Computed values

- Hg2GeSe4 [I-4]: r2SCAN high-frequency dielectric constant ε∞ (r2SCAN) 9.43
- NbOF [P6_3mc]: r2SCAN high-frequency dielectric constant ε∞ (r2SCAN) 9.09
- Bi4Ti3O12 [Pc]: r2SCAN high-frequency dielectric constant ε∞ (r2SCAN) 6.24
- MgSn2F6 [Pmn2_1]: r2SCAN high-frequency dielectric constant ε∞ (r2SCAN) 2.89
- Rb8AuIn11 [P6_3/m]: r2SCAN high-frequency dielectric constant ε∞ (r2SCAN) 9.78
- SrMo2O7 [C2/c]: r2SCAN high-frequency dielectric constant ε∞ (r2SCAN) 2.11
- Rb2Te2 [Pbam]: r2SCAN high-frequency dielectric constant ε∞ (r2SCAN) 4.92
- Li2MgSe2 [P3m1]: r2SCAN high-frequency dielectric constant ε∞ (r2SCAN) 4.50
- CdGa2SnN4 [Pmn2_1]: r2SCAN high-frequency dielectric constant ε∞ (r2SCAN) 6.72
- In4S3 [Pnnm]: r2SCAN high-frequency dielectric constant ε∞ (r2SCAN) 9.85
- Rb6SnI8 [R-3]: r2SCAN high-frequency dielectric constant ε∞ (r2SCAN) 3.26
- Cs2ZnTiO4 [P2_1]: r2SCAN high-frequency dielectric constant ε∞ (r2SCAN) 3.38
- Zn2SnGeP4 [I-4]: r2SCAN high-frequency dielectric constant ε∞ (r2SCAN) 10.56
- GaSi4As [P2_12_12_1]: r2SCAN high-frequency dielectric constant ε∞ (r2SCAN) 11.53
- HfSnO4 [C2/c]: r2SCAN high-frequency dielectric constant ε∞ (r2SCAN) 4.53
- GaAl4P5 [R3m]: r2SCAN high-frequency dielectric constant ε∞ (r2SCAN) 7.76
- SrCdO2 [R-3m]: r2SCAN high-frequency dielectric constant ε∞ (r2SCAN) 4.35
- orthorhombic InS [Pnnm]: r2SCAN high-frequency dielectric constant ε∞ (r2SCAN) 8.40
- cristobalite-type BPO4 [I-4]: r2SCAN high-frequency dielectric constant ε∞ (r2SCAN) 2.53 [experimental value: electronic permittivity 2.7 (tetragonal I-4, single crystal, in the basal plane, 300 K, FTIR reflectivity)]
- Be4Al3Si5C7N3 [R3m]: r2SCAN high-frequency dielectric constant ε∞ (r2SCAN) 5.92
- BiAl2Te4 [P4/nnc]: r2SCAN high-frequency dielectric constant ε∞ (r2SCAN) 8.73
- PbSn2S5 [Pnma]: r2SCAN high-frequency dielectric constant ε∞ (r2SCAN) 7.46
- GaBO3 [Cmcm]: r2SCAN high-frequency dielectric constant ε∞ (r2SCAN) 3.38
- Rb2AgGaAs2 [Ibam]: r2SCAN high-frequency dielectric constant ε∞ (r2SCAN) 8.56